Computed values

According to hybrid DFT (HSE06), cubic caesium lead chloride (Pm-3m, cubic) has a mean atomic volume of 37 Å3/atom. Experiment gives it a volume of 35.22 Å³/atom (diffraction).
According to AM05, AgTaO3 (R3c) has a mean atomic volume of 12 Å3/atom. In experiments on it, the volume is 12.10 Å³/atom (diffraction).
At the PBE0 level, full-Heusler Pd2LiGe shows a mean atomic volume of 14 Å3/atom.
According to B3LYP, wolframite-type manganese tungsten oxide has a mean atomic volume of 12 Å3/atom. In experiments on it, the volume is 11.50 Å³/atom (diffraction).
At the r2SCAN+D4 level, cadmium dichloride (CdCl2) (R-3m, rhombohedral) shows a mean atomic volume of 25 Å3/atom. Measurements on it find a volume of 24.94 Å³/atom (diffraction).
According to DFT-LDA, WCeO4Cl (Pc, monoclinic) has a mean atomic volume of 15 Å3/atom. When it is measured, the volume is 15.78 Å³/atom (298 K, diffraction).
At the DFT (r2SCAN) level, vysotskite (palladium monosulfide) shows a mean atomic volume of 17 Å3/atom. In the lab, PdS (P42/m) shows a volume of 17.07 Å³/atom (diffraction).
According to PBE0, olivine-type Mg2GeSe4 has a mean atomic volume of 24 Å3/atom.
According to DFT (PBE), Cs2Hg6S7 (P42nm) has a mean atomic volume of 29 Å3/atom. In experiments on it, the volume is 27.62 Å³/atom (215 K, diffraction).
At the MACE-MPA-0 (a learned potential that was trained on PBE), at its own relaxed structure and not DFT's level, A15 niobium-three-tin shows a mean atomic volume of 19 Å3/atom. Experimentally, it has a volume of 18.33 Å³/atom (diffraction).
At the DFT (r2SCAN) level, pretulite (scandium(III) phosphate) shows a mean atomic volume of 10 Å3/atom. In experiments on it, the volume is 10.43 Å³/atom (diffraction).
At the optB88-vdW level, beryllium dibromide (BeBr2) (Ibam, orthorhombic) shows a mean atomic volume of 26 Å3/atom. As measured, BeBr2 (Ibam) has a volume of 26.77 Å³/atom (diffraction).
At the B3LYP level, cesium vanadium trioxide (CsVO3) (Pbcm, orthorhombic) (remark: it relaxed far from the starting structure) shows a mean atomic volume of 24 Å3/atom. When it is measured, the volume is 19.11 Å³/atom (diffraction).
According to DFT (r2SCAN), CeS (Fm-3m) has a mean atomic volume of 24 Å3/atom. When it is measured, the volume is 24.11 Å³/atom (diffraction).
According to rVV10, zinc(II) bromide (ZnBr2) (I41/acd, tetragonal) has a mean atomic volume of 29 Å3/atom. As measured, it has a volume of 29.42 Å³/atom (diffraction).
At the r2SCAN0 level, V4GaS8 (F-43m, cubic) shows a mean atomic volume of 19 Å3/atom. Experiment gives it a volume of 17.34 Å³/atom (diffraction).